DFT results

DFT (PBEsol) gives orthorhombic HfNbSnO6 (space group #44) a N(E) within ~0.2 eV of EF of 0.138 states/eV per atom. DFT-LDA gives tetragonal SrMoN2 (space group #129) (at 20 GPa) a N(E) within ~0.2 eV of EF of 0.765 states/eV per atom, an electron spin polarization in an energy window around EF of 6.14 % and a largest atomic spin magnetic moment of 0.308 μB. DFT (PBE) gives face-centered cubic Pt a N(E) within ~0.2 eV of EF of 1.901 states/eV per atom, a mean Fermi speed of 4.075 10⁵ m/s, a G_Hill of 56.44 GPa, a Young's modulus (Voigt–Reuss–Hill average) of 157.5 GPa, an elastic stiffness constant C11 of 310.6 GPa and an elastic stiffness constant C12 of 220.0 GPa. When it is measured, the shear modulus is 60.8 GPa (293 K), the Young's modulus is 168 GPa (isotropic), the C11 is 347 GPa (cubic, single crystal, 298 K) and the C12 is 245.8 GPa (single crystal, 300 K, inelastic X-ray scattering). DFT (PBEsol) predicts that orthorhombic SnSi2 (space group #74) has a N(E) within ~0.2 eV of EF of 0.121 states/eV per atom. AM05 gives HfTiW2Mo2 (space group Imm2) (-1% biaxial strain in the (001) plane) a N(E) within ~0.2 eV of EF of 0.485 states/eV per atom. r2SCAN meta-GGA predicts that tetragonal W2V3C5 (space group #119) (on the lattice of W2Si3C5) has a N(E) within ~0.2 eV of EF of 0.555 states/eV per atom. DFT (PBEsol) predicts that cubic Mn3AlC (space group #221) (at 5 GPa) has a N(E) within ~0.2 eV of EF of 0.731 states/eV per atom, an electron spin polarization in an energy window around EF of -39.27 % and a largest atomic spin magnetic moment of 1.218 μB. Experiment gives Mn3AlC (perovskite type, Pm-3m) at ambient pressure an ordered moment of 1.25 μB (for Mn). r2SCAN meta-GGA predicts that MgCu2-type ErAl2 has a N(E) within ~0.2 eV of EF of 0.947 states/eV per atom, an electron spin polarization in an energy window around EF of -49.32 %, a G_Hill of 69.63 GPa, a Young's modulus (Voigt–Reuss–Hill average) of 163.3 GPa, an elastic stiffness constant C11 of 187.1 GPa and an elastic stiffness constant C12 of 31.14 GPa. revPBE gives cubic Fe3NiN (space group #221) a N(E) within ~0.2 eV of EF of 0.897 states/eV per atom, an electron spin polarization in an energy window around EF of -70.26 % and a largest atomic spin magnetic moment of 2.498 μB. r2SCAN+rVV10 gives NaBi2 (space group Fd-3m) (remark: doubtful: the k-mesh, or the interpolation on it, may be too coarse) a N(E) within ~0.2 eV of EF of 0.581 states/eV per atom. DFT (PBE) gives tetragonal Fe2Ni (space group #139) (started as Fmmm) a N(E) within ~0.2 eV of EF of 0.795 states/eV per atom, a mean Fermi speed of 3.584 10⁵ m/s, a largest atomic spin magnetic moment of 2.644 μB and a relative total energy (I4/mmm phase taken as zero) of 0.00 meV/atom. DFT (PBEsol) predicts that a sheet of MoTiSe3Te has a N(E) within ~0.2 eV of EF of 0.540 states/eV per atom. DFT (PBEsol) gives trigonal Ru2PtNi (space group #156) a N(E) within ~0.2 eV of EF of 1.295 states/eV per atom and a mean Fermi speed of 3.149 10⁵ m/s. r2SCAN meta-GGA gives trigonal Hf4W (space group #164) (at 0.5 GPa) a N(E) within ~0.2 eV of EF of 0.785 states/eV per atom. PBE+D3(BJ) gives AuInAsCl (space group Pmn21) a N(E) within ~0.2 eV of EF of 0.213 states/eV per atom. RPBE predicts that orthorhombic InCuSn2 (space group #51) (on the lattice of AuCuSn2) has a N(E) within ~0.2 eV of EF of 0.416 states/eV per atom. vdW-DF-C09 predicts that HfZrTiN3 (space group P3m1) (+1% biaxial strain in the (0001) plane) has a N(E) within ~0.2 eV of EF of 0.337 states/eV per atom. DFT (PBE) gives cubic TaRu2Ag (space group #225) (at 20 GPa) a N(E) within ~0.2 eV of EF of 1.247 states/eV per atom and a mean Fermi speed of 3.191 10⁵ m/s. r2SCAN+SOC gives trigonal HfMo3N4 (space group #164) a N(E) within ~0.2 eV of EF of 0.355 states/eV per atom. DFT-LDA gives ZrS (space group P4/nmm) (+2% biaxial strain in the (100) plane) a N(E) within ~0.2 eV of EF of 0.590 states/eV per atom, a mean Fermi speed of 5.394 10⁵ m/s, a total energy per atom referenced to zero strain of 7.896 meV/atom and a mean in-plane stress σ∥ (positive = tensile) of 3.038 GPa. PW91 predicts that AuGa3 (space group P63/mmc) (remark: doubtful) has a N(E) within ~0.2 eV of EF of 0.336 states/eV per atom. r2SCAN+D4 predicts that rhombohedral InBAs2 (space group #160) has a N(E) within ~0.2 eV of EF of 0.051 states/eV per atom. revTPSS gives tetragonal SrPbZrNbO6 (space group #99) (at 5 GPa) a N(E) within ~0.2 eV of EF of 0.350 states/eV per atom. DFT (PBEsol) gives Ti2InC MAX phase (at 3 GPa) a N(E) within ~0.2 eV of EF of 0.303 states/eV per atom.